{"formula": "HfZrP2F2", "case": "two-dimensional structure", "xc": "DFT-PBE", "reciprocal of the direction-averaged inverse hole effective mass [m0]": 0.592}
{"formula": "FeAl", "sg": "Pm-3m", "case": "+1% biaxial strain in the (001) plane", "xc": "DFT-PBEsol", "net magnetization [μ_B/atom]": 0.4}
{"formula": "InGaSb2", "sg": "R-3m", "xc": "PET-OMAD-S (machine-learned potential)", "volume [Å^3/atom]": 25}
{"formula": "diantimony tritelluride", "sg": "R-3m, no. 166", "xc": "PET-MAD-S 1.6+D3(BJ) (machine-learned potential)", "remark": "without LO-TO splitting", "ω_max(Γ) [cm^-1]": 179, "experimental value": "highest zone-centre phonon = 165 cm⁻¹ (rhombohedral, Raman spectroscopy)"}